YbC6 (P63/mmc): calculated and measured properties

Lattice constant a
- calculated, GGA-PBEsol: 4.324 Å
- experiment: 4.32 Å (powder X-ray diffraction)

Highest zone-center phonon (calculated without LO-TO splitting)
- calculated, GGA-PBEsol: 1505 cm⁻¹
- calculated, PET-OMat-S (machine-learned potential): 1486 cm⁻¹
- experiment: 1515 cm⁻¹ (stage-1 graphite intercalation compound, 300 K, micro-Raman)

Band gap
- calculated, r²SCAN: 0.00 eV
- calculated, GGA-PBEsol: 0.00 eV
- calculated, r2SCAN+rVV10: 0.00 eV
- experiment: 0 eV (a metal, no gap)

Lattice constant c
- calculated, GGA-PBEsol: 8.722 Å
- experiment: 9.14 Å (stage-1 graphite intercalation compound, A-alpha-A-beta stacking)